First-principles data

compound; space group; expt.; theory; Debye temperature (elastic) [K]
ε-zirconium dihydride; -; -; DFT (PBEsol); 388.7
ordered Si₀.₅Ge₀.₅; Pmma; -; GFN1-xTB (tight binding); 380.1
tungsten phosphide; P6̄m2; WP (Pnma): Debye temperature 472 K (single crystal, calorimetric, low-temperature specific heat); DFT (PBEsol); 476.1
Y₂LuScO₆; P6̄m2; -; DFT (PBEsol); 470.5
wurtzite indium phosphide; P6₃mc; InP (F-43m): Debye temperature 422 K (300 K, calorimetric); DFT (PBE); 288.6
hafnium diselenide; Pa3̄; -; PBE+D3(BJ); 238.7
GaAlPN; Pmm2; -; DFT-LDA; 550.5
δ-HAlO₂; Pmn2₁; -; DFT (PBE); 1041
gallium bismuthide; P4/mmm; -; DFT (PBE); 110.0
CuPt-ordered Ga₀.₅Al₀.₅As; -; -; SevenNet-0 (machine-learned potential); 305.4
Sc₅InN₆; P3̄m1; -; r2SCAN meta-GGA; 786.2
Ge3Si3N8; Cc; -; PET-OMAD-S (machine-learned potential); 729.9
Mg2Cd2SeTe3; R3m; -; DFT (PBE); 176.1
YSc₄N₅; I4/m; -; r2SCAN meta-GGA; 823.7
Ga4PAsSb2; Pm; -; SevenNet-l3i5 (machine-learned potential); 254.9
fcc nickel; -; Debye temperature 474 K (from elastic constants, room-temperature elastic data); r2SCAN meta-GGA; 520.3
LiAlSe2; R-3m; -; optB88-vdW; 369.5
hafnium germanate; I4₁md; -; r2SCAN meta-GGA; 551.5
CSi5; P3m1; -; DFT (PBEsol); 614.2
R8 tin; R3̄; Sn (I41/amd): Debye temperature 196 K (calorimetric); DFT (PBEsol); 181.7
ordered GaP₀.₅As₀.₂₅Sb₀.₂₅; Cm; -; MACE-MPA-0 (machine-learned potential); 303.0
AlB2-type tungsten diboride; P6/mmm; -; r2SCAN meta-GGA; 562.9
Cd4Zn2S3Se3; P3m1; -; DFT (PBEsol); 221.9
ordered Ti₀.₅Zr₀.₅C; P4/mmm; -; DFT (PBE); 774.6